Relaxed structures from a DFT study of Cu on C's site in SiC (F-43m); neutral

They can include metastable forms, forms that only their symmetry keeps from distorting, and reference structures, such as a clean host or a free molecule. Many lattices were held, and may come from another functional.

A supercell with the defect (31 C, 1 Cu and 32 Si atoms, net moment 3 μB), relaxed in r2SCAN:
64
Lattice="0 8.7081 0 -8.7081 0 0 0 0 8.7081" pbc="T T T"
Si -4.349 -0.001 -0.001
Si -2.181 2.179 -0.001
Si -0.001 4.359 -0.001
Si -6.529 6.527 -0.001
Cu -7.619 1.089 1.089
C -3.265 1.089 1.089
C -5.4 3.308 1.092
C -1.13 3.308 1.086
C -7.619 5.443 1.089
C -3.265 5.443 1.089
C -5.4 7.578 1.086
C -1.13 7.578 1.092
Si -2.181 -0.001 2.179
Si -4.349 2.179 2.179
Si -6.529 4.359 2.179
Si -2.196 4.375 2.182
Si -4.333 6.512 2.182
Si -0.001 6.527 2.179
Si -0.13 2.308 2.308
Si -6.4 8.578 2.309
C -5.4 1.092 3.309
C -1.13 1.086 3.309
C -7.616 3.308 3.309
C -3.267 3.27 3.27
C -5.438 5.441 3.27
C -1.092 5.445 3.27
C -7.622 7.578 3.309
C -3.263 7.616 3.27
Si -0.001 -0.001 4.359
Si -6.529 2.179 4.359
Si -2.196 2.182 4.375
Si -4.353 4.355 4.355
Si -0.004 4.375 4.375
Si -6.526 6.512 4.375
Si -2.177 6.531 4.355
Si -4.333 8.704 4.375
C -7.619 1.089 5.443
C -3.265 1.089 5.443
C -5.438 3.27 5.442
C -1.092 3.27 5.445
C -7.619 5.443 5.443
C -3.265 5.443 5.443
C -5.438 7.616 5.445
C -1.092 7.616 5.442
Si -6.529 -0.001 6.527
Si -4.333 2.182 6.512
Si -0.001 2.179 6.527
Si -6.526 4.375 6.512
Si -2.177 4.355 6.531
Si -4.353 6.531 6.531
Si -0.004 6.512 6.512
Si -2.196 8.704 6.512
C -5.4 1.086 7.578
C -1.13 1.092 7.578
C -7.622 3.308 7.578
C -3.263 3.27 7.616
C -5.438 5.445 7.616
C -1.092 5.441 7.616
C -7.616 7.578 7.578
C -3.267 7.616 7.616
Si -6.4 2.308 8.578
Si -0.13 8.578 8.578
Si -4.333 4.375 8.704
Si -2.196 6.512 8.704

A supercell with the defect (107 C, 1 Cu and 108 Si atoms, net moment 3 μB), relaxed in r2SCAN:
216
Lattice="0 13.0622 0 -13.0622 0 0 0 0 13.0622" pbc="T T T"
Cu -11.977 1.086 1.091
C -7.619 1.088 1.089
C -3.266 1.089 1.088
C -9.75 3.312 1.092
C -5.443 3.267 1.089
C -1.138 3.315 1.086
C -11.974 5.443 1.089
C -7.603 5.459 1.089
C -3.284 5.46 1.088
C -9.795 7.619 1.089
C -5.443 7.619 1.088
C -1.09 7.62 1.089
C -11.974 9.796 1.088
C -7.602 9.779 1.088
C -3.283 9.779 1.089
C -9.747 11.924 1.086
C -1.136 11.926 1.09
C -5.443 11.972 1.089
Si -2.184 -0.001 2.178
Si -8.7 2.179 2.179
Si -4.356 2.179 2.179
Si -10.883 4.362 2.179
Si -6.528 4.359 2.179
Si -2.208 4.385 2.183
Si -8.704 6.534 2.179
Si -4.362 6.539 2.179
Si -0.002 6.533 2.179
Si -10.883 8.707 2.179
Si -6.523 8.7 2.179
Si -2.181 8.705 2.178
Si -8.677 10.855 2.183
Si -4.357 10.881 2.178
Si -0.001 10.878 2.178
Si -6.529 13.06 2.179
Si -0.135 2.316 2.312
Si -10.747 12.927 2.312
C -9.747 1.091 3.315
C -5.443 1.088 3.267
C -1.136 1.087 3.313
C -11.971 3.315 3.315
C -7.615 3.269 3.269
C -3.275 3.272 3.272
C -9.794 5.447 3.269
C -5.443 5.446 3.269
C -1.095 5.452 3.272
C -11.974 7.62 3.267
C -7.616 7.619 3.269
C -3.269 7.621 3.269
C -9.79 9.788 3.272
C -5.442 9.793 3.269
C -1.091 9.793 3.268
C -11.975 11.926 3.313
C -7.611 11.967 3.272
C -3.269 11.971 3.268
Si -0.001 -0.001 4.361
Si -10.883 2.179 4.362
Si -6.527 2.179 4.358
Si -2.207 2.183 4.384
Si -8.707 4.356 4.355
Si -4.36 4.36 4.359
Si -0.006 4.385 4.385
Si -10.883 6.535 4.358
Si -6.531 6.532 4.357
Si -2.182 6.537 4.359
Si -8.703 8.702 4.359
Si -4.354 8.708 4.357
Si -0.001 8.705 4.358
Si -10.879 10.855 4.384
Si -6.525 10.88 4.359
Si -2.178 10.884 4.355
Si -8.677 13.056 4.385
Si -4.357 13.061 4.358
C -11.974 1.089 5.443
C -9.794 3.269 5.447
C -5.443 3.269 5.446
C -7.619 5.444 5.444
C -3.268 5.445 5.446
C -9.793 7.619 5.446
C -5.443 7.62 5.444
C -1.092 7.621 5.446
C -7.617 9.794 5.446
C -3.267 9.796 5.444
C -5.442 11.97 5.446
C -1.091 11.971 5.447
C -7.602 1.089 5.461
C -3.283 1.088 5.46
C -1.095 3.272 5.452
C -11.973 5.46 5.461
C -11.974 9.779 5.46
C -9.79 11.967 5.452
Si -8.704 2.179 6.535
Si -4.362 2.179 6.539
Si -0.002 2.179 6.533
Si -10.883 4.359 6.535
Si -6.531 4.357 6.532
Si -2.182 4.36 6.537
Si -8.705 6.531 6.532
Si -4.356 6.533 6.533
Si -0.002 6.539 6.539
Si -10.883 8.701 6.539
Si -6.529 8.707 6.533
Si -2.18 8.708 6.531
Si -8.703 10.88 6.537
Si -4.354 10.882 6.531
Si -0.001 10.881 6.534
Si -10.883 13.06 6.533
Si -6.523 13.06 6.539
Si -2.181 13.061 6.534
C -9.795 1.088 7.62
C -5.443 1.089 7.62
C -1.09 1.088 7.62
C -11.974 3.267 7.62
C -7.616 3.269 7.619
C -3.269 3.269 7.62
C -9.794 5.446 7.619
C -5.443 5.444 7.62
C -1.092 5.446 7.621
C -11.973 7.619 7.62
C -7.618 7.619 7.62
C -3.267 7.62 7.62
C -9.793 9.793 7.62
C -5.443 9.795 7.62
C -1.092 9.793 7.619
C -11.974 11.972 7.62
C -7.616 11.97 7.621
C -3.269 11.97 7.619
Si -10.883 2.179 8.706
Si -6.524 2.179 8.701
Si -2.181 2.179 8.704
Si -8.703 4.359 8.703
Si -4.355 4.357 8.708
Si -0.002 4.359 8.705
Si -10.883 6.538 8.701
Si -6.53 6.533 8.707
Si -2.18 6.532 8.708
Si -8.705 8.708 8.708
Si -4.356 8.707 8.707
Si -0.002 8.7 8.7
Si -10.883 10.881 8.704
Si -6.531 10.882 8.708
Si -2.182 10.88 8.702
Si -8.704 13.061 8.705
Si -4.362 13.06 8.7
Si -0.002 13.06 8.706
C -11.974 1.088 9.796
C -7.603 1.088 9.78
C -3.284 1.089 9.779
C -9.791 3.271 9.789
C -5.442 3.269 9.793
C -1.092 3.269 9.792
C -7.617 5.445 9.794
C -3.267 5.444 9.796
C -11.974 5.459 9.78
C -9.794 7.62 9.793
C -5.443 7.619 9.795
C -1.092 7.619 9.793
C -11.973 9.779 9.779
C -7.619 9.795 9.796
C -3.268 9.794 9.794
C -9.794 11.971 9.792
C -5.443 11.97 9.793
C -1.095 11.967 9.788
Si -8.679 2.183 10.856
Si -4.358 2.179 10.881
Si -0.002 2.179 10.877
Si -10.879 4.383 10.856
Si -6.526 4.359 10.88
Si -2.178 4.356 10.884
Si -8.703 6.536 10.88
Si -4.355 6.531 10.882
Si -0.002 6.534 10.881
Si -10.883 8.704 10.881
Si -6.531 8.708 10.882
Si -2.182 8.702 10.88
Si -8.707 10.884 10.884
Si -4.36 10.88 10.88
Si -0.006 10.855 10.854
Si -10.883 13.06 10.877
Si -6.528 13.061 10.881
Si -2.208 13.056 10.854
C -9.75 1.085 11.927
C -1.138 1.091 11.924
C -11.977 3.312 11.927
C -11.971 11.924 11.924
C -5.443 1.088 11.972
C -7.612 3.271 11.968
C -3.27 3.269 11.971
C -5.442 5.446 11.971
C -1.092 5.447 11.971
C -9.791 5.451 11.968
C -11.974 7.619 11.972
C -7.616 7.62 11.971
C -3.269 7.619 11.97
C -9.794 9.792 11.971
C -5.443 9.793 11.97
C -1.095 9.788 11.967
C -7.615 11.971 11.971
C -3.275 11.967 11.967
Si -10.752 2.31 12.929
Si -0.135 12.927 12.924
Si -6.529 2.179 13.06
Si -2.185 2.179 13.06
Si -8.679 4.383 13.057
Si -4.358 4.359 13.06
Si -0.002 4.362 13.06
Si -10.883 6.533 13.06
Si -6.524 6.538 13.06
Si -2.181 6.535 13.06
Si -8.704 8.704 13.06
Si -4.361 8.701 13.06
Si -0.002 8.707 13.06
Si -10.883 10.877 13.06
Si -6.527 10.881 13.06
Si -2.207 10.856 13.056
Si -8.7 13.06 13.06
Si -4.356 13.06 13.06

A supercell with the defect (31 C, 1 Cu and 32 Si atoms, net moment 3 μB), relaxed in HSE06 with r2SCAN's correction to the forces for the k-mesh:
64
Lattice="0 8.6873 0 -8.6873 0 0 0 0 8.6873" pbc="T T T"
Cu -7.599 1.087 1.087
C -3.259 1.085 1.087
C -5.388 3.3 1.09
C -1.13 3.299 1.083
C -7.603 5.429 1.087
C -3.258 5.429 1.087
C -5.388 7.557 1.083
C -1.13 7.558 1.09
Si -2.175 -0.001 2.172
Si -4.339 2.174 2.172
Si -6.514 4.349 2.172
Si -2.191 4.365 2.175
Si -4.322 6.496 2.175
Si -0.001 6.512 2.172
Si -0.136 2.31 2.307
Si -6.377 8.551 2.308
C -5.388 1.088 3.302
C -1.13 1.081 3.301
C -7.599 3.3 3.302
C -3.261 3.26 3.262
C -5.427 5.427 3.262
C -1.091 5.43 3.262
C -7.606 7.557 3.302
C -3.257 7.597 3.262
Si -0.001 0 4.347
Si -6.514 2.174 4.347
Si -4.342 4.345 4.343
Si -2.171 6.516 4.343
Si -2.191 2.177 4.363
Si -0.004 4.365 4.363
Si -6.51 6.496 4.363
Si -4.322 8.684 4.363
C -7.603 1.085 5.43
C -3.258 1.085 5.431
C -5.427 3.26 5.429
C -1.091 3.26 5.432
C -7.603 5.429 5.431
C -3.259 5.429 5.43
C -5.427 7.597 5.432
C -1.091 7.597 5.429
Si -6.514 -0.001 6.511
Si -4.322 2.177 6.494
Si -0.001 2.174 6.511
Si -2.171 4.345 6.514
Si -6.51 4.365 6.494
Si -4.342 6.516 6.514
Si -0.004 6.496 6.495
Si -2.191 8.684 6.495
C -5.388 1.081 7.559
C -1.13 1.088 7.56
C -7.606 3.3 7.559
C -3.257 3.26 7.599
C -5.427 5.43 7.599
C -1.091 5.427 7.599
C -7.599 7.558 7.56
C -3.26 7.597 7.599
Si -6.376 2.312 8.547
Si -0.135 8.553 8.551
Si -4.339 -0.001 8.685
Si -2.175 2.174 8.685
Si -0.001 4.348 8.685
Si -4.322 4.365 8.682
Si -6.514 6.512 8.685
Si -2.191 6.496 8.682

A supercell with the defect (31 C, 1 Cu and 32 Si atoms, net moment 3 μB), relaxed in PBEsol with r2SCAN's correction to the forces for the k-mesh:
64
Lattice="0 8.7165 0 -8.7165 0 0 0 0 8.7165" pbc="T T T"
Cu -7.629 1.087 1.092
C -3.269 1.089 1.091
C -5.408 3.308 1.096
C -1.133 3.311 1.085
C -7.628 5.447 1.091
C -3.27 5.446 1.089
C -5.405 7.583 1.085
C -1.132 7.585 1.095
Si -2.181 0 2.179
Si -4.353 2.181 2.179
Si -6.535 4.364 2.179
Si -2.199 4.38 2.184
Si -4.336 6.518 2.184
Si 0 6.535 2.179
Si -0.136 2.32 2.316
Si -6.396 8.58 2.316
C -5.405 1.094 3.313
C -1.132 1.084 3.311
C -7.623 3.311 3.313
C -3.271 3.271 3.273
C -5.445 5.445 3.273
C -1.094 5.449 3.273
C -7.633 7.585 3.311
C -3.267 7.623 3.273
Si 0 0 4.36
Si -6.535 2.181 4.362
Si -2.198 2.186 4.377
Si -4.357 4.359 4.358
Si -0.005 4.38 4.378
Si -6.531 6.519 4.377
Si -2.178 6.538 4.357
Si -4.336 8.712 4.378
C -7.628 1.089 5.448
C -3.27 1.09 5.449
C -5.446 3.271 5.448
C -7.627 5.446 5.449
C -3.27 5.447 5.449
C -1.094 7.623 5.446
C -1.094 3.271 5.45
C -5.445 7.623 5.45
Si -6.535 0 6.532
Si -4.338 2.186 6.518
Si 0 2.181 6.532
Si -6.531 4.378 6.518
Si -2.179 4.359 6.536
Si -4.357 6.537 6.536
Si -0.005 6.518 6.516
Si -2.199 8.712 6.516
C -5.408 1.083 7.587
C -1.134 1.094 7.584
C -7.634 3.308 7.587
C -3.269 3.271 7.625
C -5.446 5.448 7.625
C -1.094 5.445 7.624
C -7.623 7.583 7.584
C -3.271 7.623 7.624
Si -6.399 2.317 8.578
Si -0.137 8.58 8.576
Si -4.353 0 8.715
Si -2.183 2.181 8.714
Si -4.338 4.378 8.71
Si 0 4.364 8.715
Si -6.535 6.534 8.714
Si -2.198 6.519 8.71
